Relaxed structures from a DFT study of As on N's site in InN (P63mc); neutral

They can include metastable forms, forms that only their symmetry keeps from distorting, and reference structures, such as a clean host or a free molecule. Many lattices were held, and may come from another functional.

A supercell with the defect (1 As, 36 In and 35 N atoms), relaxed in r2SCAN:
72
Lattice="10.6553 0 0 5.3277 9.2278 0 0 0 11.4581" pbc="T T T"
As 10.652 2.048 2.084
N 3.601 2.051 2.14
N 7.048 2.051 2.14
N 8.847 5.168 2.14
N 12.457 5.167 2.14
N 7.124 8.152 2.14
N 14.18 8.153 2.14
N 5.325 5.124 2.161
N 10.652 8.2 2.156
In 5.324 1.018 2.843
In 3.544 4.096 2.831
In 7.104 4.096 2.831
In 5.324 7.179 2.831
In 8.88 7.176 2.843
In 12.424 7.177 2.843
In 1.996 0.893 2.964
In 8.652 0.893 2.964
In 10.652 4.357 2.964
N 5.332 1.02 5.012
N 3.56 4.107 5.004
N 7.103 4.107 5.004
N 5.332 7.175 5.004
N 8.89 7.184 5.012
N 12.428 7.184 5.012
N 1.825 1.003 5.113
N 8.839 1.002 5.113
N 10.659 4.156 5.113
In 3.591 2.076 5.731
In 7.073 2.076 5.731
In 10.659 2.054 5.655
In 5.332 5.13 5.707
In 12.472 5.15 5.73
In 8.847 5.15 5.731
In 7.106 8.165 5.731
In 10.659 8.206 5.72
In 14.212 8.165 5.731
N 10.652 2.048 7.853
N 3.58 2.068 7.883
N 7.069 2.068 7.882
N 5.325 5.124 7.882
N 8.843 5.141 7.883
N 12.461 5.14 7.882
N 7.098 8.162 7.882
N 10.652 8.2 7.889
N 14.206 8.162 7.883
In 1.804 1.004 8.466
In 8.844 1.004 8.466
In 10.652 4.135 8.466
In 5.324 1.018 8.596
In 3.557 4.103 8.596
In 7.091 4.104 8.596
In 5.324 7.164 8.596
In 8.88 7.177 8.596
In 12.424 7.176 8.596
N 1.831 0.999 10.621
N 8.833 0.999 10.621
N 10.659 4.163 10.621
N 5.332 1.027 10.758
N 3.554 4.103 10.765
N 7.109 4.103 10.765
N 5.332 7.182 10.765
N 8.884 7.181 10.758
N 12.434 7.181 10.758
In 10.659 2.054 11.042
In 3.542 2.044 11.428
In 7.122 2.044 11.428
In 8.9 5.123 11.428
In 12.419 5.123 11.428
In 7.11 8.224 11.428
In 10.659 8.206 11.441
In 14.209 8.224 11.428
In 5.332 5.13 11.455

A supercell with the defect (1 As, 96 In and 95 N atoms), relaxed in r2SCAN:
192
Lattice="14.2071 0 0 7.1036 12.3037 0 0 0 17.1871" pbc="T T T"
As 14.205 2.048 2.117
N 7.103 2.065 2.141
N 10.641 8.194 2.142
N 17.771 8.193 2.142
N 3.638 2.048 2.152
N 10.567 2.048 2.152
N 5.323 5.123 2.161
N 8.884 5.123 2.161
N 12.39 5.199 2.152
N 16.023 5.201 2.152
N 7.103 8.207 2.161
N 14.206 8.207 2.158
N 8.923 11.205 2.152
N 19.489 11.203 2.152
N 12.435 11.275 2.158
N 15.976 11.274 2.158
In 7.103 4.106 2.842
In 5.332 7.174 2.842
In 8.874 7.174 2.842
In 14.206 10.252 2.849
In 5.379 1.018 2.856
In 8.825 1.018 2.856
In 3.543 4.095 2.85
In 10.663 4.095 2.851
In 12.409 7.223 2.855
In 16.003 7.224 2.856
In 10.685 10.21 2.855
In 17.726 10.209 2.856
In 7.102 10.263 2.851
In 2.025 0.882 2.964
In 12.18 0.88 2.964
In 14.207 4.387 2.963
N 5.337 1.024 5.03
N 8.873 1.024 5.03
N 3.552 4.101 5.028
N 7.105 4.1 5.017
N 10.657 4.101 5.029
N 5.327 7.179 5.017
N 8.882 7.179 5.017
N 12.43 7.186 5.03
N 15.986 7.186 5.03
N 10.663 10.248 5.03
N 17.754 10.248 5.03
N 7.105 10.255 5.029
N 14.208 10.254 5.022
N 1.825 0.998 5.112
N 12.385 0.998 5.111
N 14.208 4.156 5.11
In 7.105 2.056 5.724
In 14.208 2.051 5.659
In 5.334 5.13 5.707
In 8.876 5.13 5.707
In 7.105 8.198 5.707
In 10.652 8.201 5.724
In 14.208 8.207 5.72
In 17.764 8.201 5.724
In 12.435 11.278 5.72
In 15.981 11.278 5.72
In 3.583 2.064 5.756
In 10.626 2.064 5.756
In 12.407 5.147 5.756
In 16.01 5.147 5.756
In 8.885 11.247 5.756
In 19.531 11.247 5.756
N 14.206 2.05 7.853
N 3.563 2.055 7.919
N 7.103 2.054 7.893
N 10.643 2.055 7.919
N 5.333 5.129 7.88
N 8.872 5.129 7.88
N 12.421 5.133 7.918
N 15.992 5.133 7.918
N 7.103 8.194 7.88
N 10.651 8.2 7.893
N 14.206 8.204 7.89
N 17.761 8.2 7.893
N 8.88 11.265 7.919
N 12.433 11.276 7.89
N 15.98 11.276 7.89
N 19.533 11.265 7.919
In 1.77 1.028 8.563
In 5.336 1.019 8.588
In 8.869 1.019 8.588
In 12.436 1.028 8.563
In 3.566 4.109 8.587
In 7.103 4.104 8.583
In 10.64 4.109 8.586
In 14.206 4.094 8.563
In 5.33 7.175 8.583
In 8.876 7.175 8.583
In 12.431 7.187 8.587
In 15.982 7.187 8.587
In 7.103 10.235 8.587
In 10.664 10.247 8.588
In 17.749 10.247 8.588
In 14.206 10.252 8.585
N 1.778 1.026 10.742
N 12.431 1.026 10.742
N 3.565 4.109 10.749
N 10.645 4.109 10.748
N 14.208 4.104 10.742
N 7.105 10.24 10.749
N 5.339 1.02 10.753
N 8.871 1.02 10.753
N 7.105 4.104 10.754
N 5.33 7.177 10.754
N 8.879 7.177 10.754
N 12.433 7.19 10.753
N 15.984 7.19 10.753
N 10.667 10.249 10.753
N 17.75 10.249 10.753
N 14.208 10.254 10.755
In 3.563 2.056 11.413
In 7.105 2.055 11.45
In 10.647 2.056 11.413
In 14.208 2.052 11.428
In 12.424 5.134 11.413
In 15.993 5.134 11.413
In 10.654 8.202 11.45
In 14.208 8.207 11.449
In 17.763 8.202 11.45
In 8.882 11.269 11.414
In 12.435 11.278 11.449
In 15.981 11.278 11.449
In 19.535 11.269 11.414
In 5.333 5.13 11.454
In 8.876 5.13 11.454
In 7.105 8.199 11.454
N 3.575 2.062 13.579
N 7.103 2.054 13.619
N 10.63 2.062 13.579
N 14.206 2.05 13.613
N 5.329 5.127 13.624
N 8.877 5.127 13.624
N 12.408 5.141 13.579
N 16.005 5.141 13.579
N 7.103 8.2 13.624
N 10.651 8.2 13.619
N 14.206 8.203 13.618
N 17.761 8.2 13.619
N 8.88 11.251 13.579
N 12.432 11.277 13.618
N 15.981 11.277 13.619
N 19.532 11.251 13.579
In 1.813 1.003 14.212
In 12.392 1.003 14.212
In 14.206 4.145 14.211
In 5.329 1.026 14.304
In 8.876 1.025 14.304
In 3.549 4.099 14.302
In 7.103 4.102 14.314
In 10.656 4.099 14.302
In 5.328 7.176 14.314
In 8.877 7.176 14.314
In 12.429 7.178 14.304
In 15.984 7.178 14.304
In 7.102 10.255 14.302
In 10.655 10.25 14.304
In 14.206 10.252 14.313
In 17.757 10.25 14.304
N 1.829 0.996 16.367
N 12.381 0.997 16.367
N 14.208 4.163 16.366
N 5.33 1.026 16.474
N 8.88 1.025 16.474
N 3.544 4.097 16.48
N 7.105 4.106 16.485
N 10.665 4.097 16.48
N 5.332 7.177 16.485
N 8.877 7.176 16.485
N 12.432 7.179 16.474
N 15.984 7.18 16.474
N 7.104 10.264 16.48
N 10.657 10.254 16.474
N 14.208 10.254 16.484
N 17.759 10.254 16.474
In 14.208 2.053 16.798
In 3.545 2.042 17.165
In 10.664 2.042 17.165
In 7.105 2.052 17.159
In 5.323 5.124 17.175
In 8.887 5.124 17.175
In 12.444 5.126 17.164
In 15.972 5.126 17.164
In 7.105 8.211 17.175
In 10.656 8.204 17.16
In 14.208 8.201 17.167
In 17.76 8.204 17.16
In 8.884 11.291 17.165
In 12.43 11.281 17.167
In 15.986 11.28 17.167
In 19.532 11.291 17.165

A supercell with the defect (1 As, 36 In and 35 N atoms), relaxed in HSE06 with r2SCAN's correction to the forces for the k-mesh:
72
Lattice="10.6243 0 0 5.3121 9.2009 0 0 0 11.4247" pbc="T T T"
N 3.591 2.044 2.135
N 7.027 2.044 2.135
As 10.621 2.041 2.078
N 8.822 5.153 2.135
N 12.42 5.153 2.135
N 7.104 8.129 2.135
N 14.138 8.129 2.135
N 5.309 5.109 2.155
N 10.621 8.176 2.15
In 5.308 1.015 2.834
In 3.534 4.084 2.823
In 7.084 4.084 2.823
In 5.309 7.158 2.823
In 8.854 7.155 2.834
In 12.388 7.155 2.834
In 1.99 0.891 2.954
In 8.626 0.89 2.954
In 10.621 4.344 2.954
N 5.316 1.018 4.999
N 3.549 4.095 4.991
N 7.083 4.095 4.991
N 5.316 7.155 4.991
N 8.863 7.163 4.999
N 12.392 7.163 4.999
N 1.819 1 5.095
N 8.813 1 5.095
N 10.628 4.144 5.095
In 10.628 2.048 5.637
In 3.579 2.069 5.714
In 7.053 2.069 5.714
In 5.316 5.115 5.69
In 8.823 5.134 5.714
In 12.434 5.134 5.714
In 7.086 8.143 5.714
In 14.171 8.142 5.714
In 10.628 8.182 5.702
N 10.622 2.042 7.831
N 3.569 2.061 7.859
N 7.05 2.061 7.859
N 5.309 5.109 7.86
N 8.819 5.125 7.86
N 12.424 5.125 7.859
N 7.078 8.14 7.859
N 14.164 8.14 7.859
N 10.621 8.176 7.866
In 1.799 1.001 8.444
In 8.819 1.001 8.444
In 10.621 4.123 8.444
In 5.309 1.015 8.569
In 3.547 4.091 8.57
In 7.071 4.091 8.57
In 5.309 7.144 8.57
In 8.854 7.156 8.57
In 12.388 7.156 8.57
N 1.825 0.997 10.592
N 8.808 0.997 10.592
N 10.628 4.149 10.593
N 5.316 1.024 10.725
N 3.543 4.091 10.733
N 7.089 4.091 10.733
N 5.316 7.162 10.733
N 8.859 7.16 10.726
N 12.398 7.16 10.725
In 10.629 2.048 11.011
In 3.532 2.038 11.395
In 7.101 2.038 11.395
In 5.316 5.115 11.421
In 8.873 5.108 11.395
In 12.383 5.108 11.395
In 7.089 8.199 11.395
In 10.628 8.182 11.407
In 14.168 8.199 11.395

A supercell with the defect (1 As, 36 In and 35 N atoms), relaxed in PBEsol with r2SCAN's correction to the forces for the k-mesh:
72
Lattice="10.6145 0 0 5.3072 9.1924 0 0 0 11.4318" pbc="T T T"
In 5.312 5.111 -0.001
N 3.586 2.043 2.133
N 7.021 2.044 2.134
As 10.611 2.039 2.072
N 8.813 5.146 2.133
N 12.409 5.146 2.134
N 7.095 8.121 2.133
N 14.127 8.121 2.133
N 10.611 8.167 2.149
N 5.304 5.104 2.156
In 5.303 1.013 2.837
In 3.53 4.08 2.826
In 7.077 4.08 2.826
In 8.845 7.149 2.837
In 12.376 7.149 2.837
In 5.303 7.152 2.827
In 1.991 0.888 2.961
In 8.617 0.888 2.96
In 10.611 4.342 2.96
N 5.312 1.016 4.999
N 3.547 4.091 4.991
N 7.076 4.091 4.991
N 5.311 7.147 4.991
N 8.857 7.157 4.999
N 12.38 7.157 4.999
N 1.819 0.998 5.102
N 8.805 0.998 5.101
N 10.619 4.141 5.101
In 10.619 2.047 5.638
In 3.579 2.069 5.72
In 7.045 2.069 5.719
In 5.311 5.111 5.696
In 8.812 5.131 5.719
In 12.425 5.131 5.719
In 7.079 8.133 5.72
In 14.158 8.133 5.719
In 10.618 8.175 5.709
N 10.611 2.04 7.83
N 3.567 2.06 7.864
N 7.041 2.06 7.863
N 5.304 5.104 7.864
N 8.808 5.121 7.863
N 12.414 5.121 7.863
N 7.071 8.13 7.864
N 14.151 8.13 7.864
N 10.611 8.168 7.87
In 1.797 1 8.445
In 8.81 1 8.445
In 10.611 4.12 8.445
In 5.304 1.013 8.579
In 3.543 4.088 8.579
In 7.064 4.088 8.579
In 5.303 7.136 8.579
In 8.846 7.149 8.579
In 12.375 7.149 8.579
N 1.825 0.995 10.594
N 8.798 0.995 10.593
N 10.619 4.149 10.593
N 5.312 1.024 10.733
N 3.541 4.088 10.74
N 7.082 4.088 10.74
N 5.311 7.155 10.74
N 8.85 7.153 10.733
N 12.387 7.153 10.733
In 10.619 2.047 11.01
In 3.528 2.036 11.404
In 7.096 2.036 11.404
In 8.866 5.103 11.403
In 12.371 5.103 11.404
In 7.082 8.194 11.404
In 10.619 8.175 11.416
In 14.155 8.194 11.404
